First-principles data

When NbPt (P2/m) (on the lattice of NbRh) is calculated with LDA, the density of states N(E) averaged over approximately EF ± 0.2 eV is 0.634 states/eV per atom.

When Sc4IrCo (P4/mmm) is calculated with PBEsol+SOC, the maximum spin magnetic moment on a single atom is 0.662 μB and the magnitude of the largest atomic orbital magnetic moment is 0.029 μB.

When TmZnIn (P63/mmc) is calculated with r²SCAN, the density of states N(E) averaged over approximately EF ± 0.2 eV is 1.893 states/eV per atom, the spin polarisation in the vicinity of the Fermi level is -74.97 % and the maximum spin magnetic moment on a single atom is 1.495 μB.

When MnNiS2O8 (P-3m1) is calculated with HSE06, the total magnetic moment per atom is 0.58 μB per atom.

We ran r²SCAN on Co3Ag2Cu2 (Cm) (at 10 GPa) and found that its total magnetic moment per atom is 0.77 μB per atom.

When TiIr5 (F-43m) (on the lattice of TiCo5) is calculated with r²SCAN, the density of states N(E) averaged over approximately EF ± 0.2 eV is 0.893 states/eV per atom, the GH is 280.2 GPa, the Young's modulus (Voigt–Reuss–Hill average) is 761.1 GPa, the second-order elastic constant C11 is 1215 GPa, the second-order elastic constant C12 is 734.9 GPa and the second-order elastic constant C44 is 310.6 GPa.

When omega-Ti (+1% uniaxial strain along [0001]) is calculated with HSE12s (remark: doubtful: the average over energy may be far from the value at the Fermi level itself, and can even change the other way), the density of states N(E) averaged over approximately EF ± 0.2 eV is 0.503 states/eV per atom.

When WS2 (P-6m2) (+1.5% biaxial strain in the (0001) plane) is calculated with GFN1-xTB (tight binding) (remark: doubtful: it relaxed to a cell whose proportions differ from the given one's by over 8%), the average volume per atom is 17.9 Å^3/atom. When unstrained WS2 (R3m) is measured, the volume is 17.74 Å³/atom (diffraction).

When CaCdNb4O12 (C2/m) (-0.5% uniaxial strain along [010]) is calculated with GGA-PBEsol, the me* is 1.44 m_e.

We ran HSE06 on delafossite ScCuO2 (R-3m) and found that its average volume per atom is 12.9 Å^3/atom. In the lab, it shows a volume of 12.75 Å³/atom (diffraction).

We ran HSE06 on TiAuZn2 (P4/mmm) and found that its density of states N(E) averaged over approximately EF ± 0.2 eV is 0.507 states/eV per atom and its mean magnitude of the group velocity on the Fermi surface is 6.794 10⁵ m/s.

We ran r²SCAN on B2 PdIn (+3.6% biaxial strain in the (110) plane, other dimensions held) and found that its density of states N(E) averaged over approximately EF ± 0.2 eV is 0.366 states/eV per atom, its mean magnitude of the group velocity on the Fermi surface is 9.866 10⁵ m/s, its energy difference ΔE with respect to the unstrained lattice is 36.00 meV/atom and its average in-plane stress (σxx + σyy)/2 (tensile > 0) is 8.301 GPa.